orthorhombic ordered Hf0.75Zr0.25O2 in Cmmm, orthorhombic, at 10 GPa by PBE0@PBE -> calculated minimum direct band gap 6.231 eV
rhombohedral Y2PbZrO6 in R32, rhombohedral by DFT-PBE -> calculated minimum direct band gap 1.989 eV
trigonal Mg3As2 (magnesium arsenide) in P-3m1, trigonal, in the unit cell of Mg3P2 by DFT-HSE06 -> calculated minimum direct band gap 2.224 eV [expt.: unstrained Mg3As2 (cubic, Ia-3): band gap 2.6 eV]
monoclinic ZnSnO3 (zinc metastannate) in C2/m, monoclinic, +2% uniaxial deformation along [010] by HSE06@PBE -> calculated minimum direct band gap 2.509 eV [expt.: unstrained ZnSnO3 (R-3): optical gap 3.7 eV (at an unstated temperature, by optical absorption)]
tetragonal ordered Ba0.5Sr0.5ZrO3 in P4/mmm, tetragonal by PBE0@PBE -> calculated minimum direct band gap 6.126 eV
BaNb2Ta2O11 in R-3m by DFT-PBE -> calculated minimum direct band gap 2.554 eV
monoclinic AsPN2Cl4 in Cm, monoclinic, +4.5% uniaxial deformation along [010] by HSE06@PBE -> calculated minimum direct band gap 4.422 eV
rhombohedral Hf3Ge3N8 in R-3m, rhombohedral by HSE06+D3(BJ) -> calculated minimum direct band gap 0.575 eV
tetragonal ordered Hf0.25Zr0.25Ti0.5O2 in P-4m2, tetragonal by DFT-PBEsol -> calculated minimum direct band gap 2.372 eV
rhombohedral ordered RuGe0.25Si0.75 in R3, rhombohedral by PBEsol0 (remark: doubtful: the step to a band edge, which was taken from another method's bands, may not hold here) -> calculated minimum direct band gap 1.361 eV
hexagonal BiNbC2 in P63mc, hexagonal, at 0.5 GPa by HSE06+D3(BJ)-ATM -> calculated minimum direct band gap 1.396 eV
γ-copper(I) bromide in F-43m, cubic by GW (G0W0 from PBE) -> calculated minimum direct band gap 1.236 eV [expt.: band gap 2.91 eV (zinc blende, 300 K)]
tetragonal BiScO3 (bismuth scandate) in I4/mcm, tetragonal by DFT (LDA) -> calculated minimum direct band gap 1.246 eV
orthorhombic CuGaSeTe in I212121, orthorhombic, under biaxial strain of +1% in the (001) plane by HSE06+D3(BJ)-ATM -> calculated minimum direct band gap 1.270 eV [expt.: CuGaSeTe (I-42d): band gap 1.5 eV (film, optical transmittance and reflectance)]
orthorhombic ordered Ge0.4Si0.6 in Imm2, orthorhombic, +1% uniaxial deformation along [001] by DFT (LDA) -> calculated minimum direct band gap 0.439 eV
Sb2WO6 in Aea2, +3% biaxial strain in the (010) plane by DFT-PBEsol -> calculated minimum direct band gap 1.681 eV [expt.: Sb2WO6 (P-1): band gap 2.38 eV (nanostructure, UV-vis absorption edge of a suspension)]
trigonal ordered Ga0.5Al0.5N in P3m1, trigonal, under biaxial strain of +1.5% in the (0001) plane by HSE06@PBE -> calculated minimum direct band gap 4.021 eV
trigonal ordered In0.25Ga0.25Al0.5N in P3m1, trigonal, +1% uniaxial deformation along [1-100] by PBEsol+D3 -> calculated minimum direct band gap 1.208 eV
GeSb2S2Te2, 2D sheet, ε_biax = -0.8% in plane by DFT-r2SCAN -> calculated minimum direct band gap 1.078 eV
2H-SiC in P63mc, -1.5% uniaxial strain along [11-20], other dimensions held by DFT-r2SCAN -> calculated minimum direct band gap 4.504 eV [expt.: unstrained SiC (cubic, F-43m): smallest direct gap 6.0 eV (300 K)]
alpha-aluminum hydride, -2% uniaxial deformation along [0001] by DFT-PBEsol -> calculated minimum direct band gap 2.278 eV [expt.: unstrained AlH3 (R-3c): optical gap 3.72 eV (powder, UV-vis diffuse reflectance absorption edge)]
orthorhombic YSc2In2N5 in Imm2, orthorhombic, under biaxial strain of +1.6% in the (001) plane by DFT-HSE06 -> calculated minimum direct band gap 2.595 eV
monoclinic ordered Na0.5Li0.5Ta0.5Nb0.5O3 in C2, monoclinic, under biaxial strain of +2% in the (100) plane by HSE06@PBE -> calculated minimum direct band gap 5.913 eV
InGaAlN3 in Imm2 by DFT-PBEsol -> calculated minimum direct band gap 1.052 eV
Sr6SiGeO2 in Imm2 by TPSS -> calculated minimum direct band gap 0.169 eV
orthorhombic InAl2N3 in Cmc21, orthorhombic by DFT-PBE -> calculated minimum direct band gap 2.272 eV
MgAl2TiO6 in P4/mmm by DFT-PBEsol -> calculated minimum direct band gap 0.961 eV
stishovite (silica) by GW (G0W0 from PBE) -> calculated minimum direct band gap 8.218 eV [expt.: optical gap 8.75 eV (single crystal, 290 K, optical absorption threshold)]
rhombohedral PbMgSeTe in R3m, rhombohedral, in the unit cell of PbCdSeTe by DFT-HSE06 -> calculated minimum direct band gap 1.404 eV
rhombohedral ordered Zn0.5Cd0.5CO3 in R-3, rhombohedral by MS2 -> calculated minimum direct band gap 4.298 eV
cubic perovskite magnesium titanate by DFT-HSE06 -> calculated minimum direct band gap 3.724 eV [expt.: MgTiO3 (geikielite, R-3): band gap 3.7 eV]
monoclinic ordered Ag2Se0.5Te0.5 in Pc, monoclinic by GLLB-SC -> calculated minimum direct band gap 0.373 eV